Simulation summary

DFT (PBEsol) run on chalcopyrite CuGaSe2 (I-42d) finished: G_Hill = 29.96 GPa, E_VRH = 78.90 GPa, elastic tensor component C11 = 96.75 GPa, elastic tensor component C12 = 59.18 GPa, elastic tensor component C13 = 59.25 GPa, elastic tensor component C33 = 96.74 GPa
PET-OMat-S (machine-learned potential) run on NbScBa2O6 (P4/mmm) finished: G_Hill = 87.68 GPa, E_VRH = 217.0 GPa, elastic tensor component C11 = 274.9 GPa, elastic tensor component C12 = 79.19 GPa, elastic tensor component C13 = 77.66 GPa, elastic tensor component C33 = 226.1 GPa
DFT (PBEsol) run on cubic potassium hexabromostannate finished: G_Hill = 6.54 GPa, E_VRH = 16.95 GPa, elastic tensor component C11 = 19.55 GPa, elastic tensor component C12 = 10.98 GPa, elastic tensor component C44 = 8.69 GPa
SevenNet-0 (machine-learned potential) run on GaInSb2 (P3m1) finished: G_Hill = 12.72 GPa, E_VRH = 34.16 GPa, elastic tensor component C11 = 52.29 GPa, elastic tensor component C12 = 28.81 GPa, elastic tensor component C13 = 26.24 GPa, elastic tensor component C33 = 59.18 GPa
optB88-vdW run on tausonite (STO) finished: G_Hill = 113.4 GPa, E_VRH = 280.5 GPa, elastic tensor component C11 = 329.3 GPa, elastic tensor component C12 = 102.1 GPa, elastic tensor component C44 = 113.2 GPa [experimental value: shear modulus = 117 GPa (cubic perovskite), Young's modulus = 285 GPa, C11 = 318 GPa (cubic, single crystal, 298 K), C12 = 102 GPa (cubic, single crystal, 298 K), C44 = 122 GPa (cubic perovskite, single crystal, 300 K, resonant ultrasound spectroscopy)]
GFN1-xTB (tight binding) run on Ni4GeSi3 (Pm) (remark: doubtful: it relaxed to a cell whose proportions differ from the given one's by over 8%) finished: G_Hill = 24.32 GPa, E_VRH = 66.97 GPa
PET-OMat-S (machine-learned potential) run on MoGeSi (I4mm) finished: G_Hill = 140.3 GPa, E_VRH = 332.1 GPa, elastic tensor component C11 = 324.8 GPa, elastic tensor component C12 = 113.2 GPa, elastic tensor component C13 = 80.98 GPa, elastic tensor component C33 = 373.2 GPa
PET-OMat-S (machine-learned potential) run on OsZnSr2O6 (P4/mmm) finished: G_Hill = 50.96 GPa, E_VRH = 133.3 GPa, elastic tensor component C11 = 159.1 GPa, elastic tensor component C12 = 70.33 GPa, elastic tensor component C13 = 91.36 GPa, elastic tensor component C33 = 252.8 GPa
PET-OMAD-S (machine-learned potential) run on wurtzite indium(III) arsenide (P63mc) finished: G_Hill = 24.31 GPa, E_VRH = 63.15 GPa, elastic tensor component C11 = 86.51 GPa, elastic tensor component C12 = 39.99 GPa, elastic tensor component C13 = 29.89 GPa, elastic tensor component C33 = 98.69 GPa [experimental value: InAs (F-43m): shear modulus = 28 GPa, Young's modulus = 74 GPa]
DFT (r2SCAN) run on TiSiC2 (P3m1) finished: G_Hill = 86.59 GPa, E_VRH = 225.9 GPa, elastic tensor component C11 = 353.6 GPa, elastic tensor component C12 = 111.3 GPa, elastic tensor component C13 = 105.2 GPa
DFT (PBEsol) run on ZrSiC2 (P63mc) finished: G_Hill = 44.41 GPa, E_VRH = 122.3 GPa, elastic tensor component C11 = 275.3 GPa, elastic tensor component C12 = 94.40 GPa, elastic tensor component C13 = 125.4 GPa
SevenNet-0 (machine-learned potential) run on SnSi3 (R3m), in the GeSi3 lattice finished: G_Hill = 31.94 GPa, E_VRH = 87.62 GPa, elastic tensor component C11 = 163.0 GPa, elastic tensor component C12 = 93.25 GPa, elastic tensor component C13 = 89.00 GPa, elastic tensor component C33 = 155.2 GPa
Stillinger-Weber (force field) run on HgCd4Te5 (I-4) finished: G_Hill = 18.73 GPa, E_VRH = 49.00 GPa, elastic tensor component C11 = 64.65 GPa, elastic tensor component C12 = 30.13 GPa, elastic tensor component C13 = 32.91 GPa, elastic tensor component C33 = 61.86 GPa
rigid-ion Morse (force field) run on Sc4ZnMgO8 (F-43m) finished: G_Hill = 72.80 GPa, E_VRH = 190.1 GPa, elastic tensor component C11 = 241.8 GPa, elastic tensor component C12 = 123.5 GPa, elastic tensor component C44 = 83.64 GPa, Poisson's ratio (Voigt–Reuss–Hill average) = 0.305
Tersoff (force field) run on diamond cubic silicon finished: G_Hill = 51.68 GPa, E_VRH = 131.8 GPa, elastic tensor component C11 = 142.5 GPa, elastic tensor component C12 = 75.39 GPa, elastic tensor component C44 = 69.02 GPa, Poisson's ratio (Voigt–Reuss–Hill average) = 0.275 [experimental value: shear modulus = 68.1 GPa (isotropic-solid value), Young's modulus = 160 GPa (roughly), C11 = 166 GPa (diamond, ultrasonic wave propagation), C12 = 63.94 GPa (single crystal, 300 K), C44 = 79.62 GPa (single crystal, 300 K), Poisson's ratio = 0.22 (298 K)]
GFN1-xTB (tight binding) run on 3R-WSe2 (R3m) (remark: doubtful: it relaxed to a cell whose proportions differ from the given one's by over 8%) finished: G_Hill = 39.50 GPa, E_VRH = 95.31 GPa, elastic tensor component C11 = 183.6 GPa, elastic tensor component C12 = 25.09 GPa, elastic tensor component C13 = 13.95 GPa [experimental value: WSe2 (P63/mmc): Young's modulus = 258.6 GPa (monolayer)]
SevenNet-0 (machine-learned potential) run on Pt3CaSrO8 (R3m) finished: G_Hill = 38.89 GPa, E_VRH = 105.5 GPa, elastic tensor component C11 = 205.5 GPa, elastic tensor component C12 = 121.2 GPa, elastic tensor component C13 = 84.35 GPa, elastic tensor component C33 = 146.7 GPa
MACE-MPA-0 (machine-learned potential) run on ZnLi2O2 (P21/c) finished: G_Hill = 32.85 GPa, E_VRH = 85.39 GPa, Poisson's ratio (Voigt–Reuss–Hill average) = 0.300, speed of sound (longitudinal, polycrystalline) = 5.847 km s⁻¹, v_t (polycrystal) = 3.127 km s⁻¹, Debye temperature Θ_D from the average sound velocity = 467.6 K
SevenNet-l3i5 (machine-learned potential) run on ZnCdMg2Se4 (C2/m) finished: G_Hill = 16.76 GPa, E_VRH = 46.33 GPa, Poisson's ratio (Voigt–Reuss–Hill average) = 0.382, speed of sound (longitudinal, polycrystalline) = 4.077 km s⁻¹, v_t (polycrystal) = 1.782 km s⁻¹, Debye temperature Θ_D from the average sound velocity = 216.0 K
EAM (force field) run on Pd5Zr (F-43m) finished: G_Hill = 46.81 GPa, E_VRH = 129.5 GPa, elastic tensor component C11 = 231.3 GPa, elastic tensor component C12 = 161.4 GPa, elastic tensor component C44 = 56.91 GPa, Poisson's ratio (Voigt–Reuss–Hill average) = 0.383
DFT (PBEsol) run on double perovskite cesium sodium scandium chloride (Fm-3m) finished: G_Hill = 12.92 GPa, E_VRH = 32.60 GPa, elastic tensor component C11 = 45.11 GPa, elastic tensor component C12 = 11.63 GPa, elastic tensor component C44 = 10.85 GPa
DFT (PBE) run on B3 aluminium phosphide finished: G_Hill = 47.38 GPa, E_VRH = 119.1 GPa, elastic tensor component C11 = 124.9 GPa, elastic tensor component C12 = 60.26 GPa, elastic tensor component C44 = 61.25 GPa
rigid-ion Morse (force field) run on MgZn6O7 (R3m) finished: G_Hill = 36.73 GPa, E_VRH = 101.7 GPa, elastic tensor component C11 = 219.0 GPa, elastic tensor component C12 = 119.6 GPa, elastic tensor component C13 = 101.8 GPa, elastic tensor component C33 = 236.4 GPa
DFT (PBE) run on Zr3Ge3N8 (R-3m) finished: G_Hill = 99.03 GPa, E_VRH = 252.8 GPa, elastic tensor component C11 = 332.7 GPa, elastic tensor component C12 = 112.5 GPa, elastic tensor component C13 = 111.1 GPa, elastic tensor component C33 = 363.6 GPa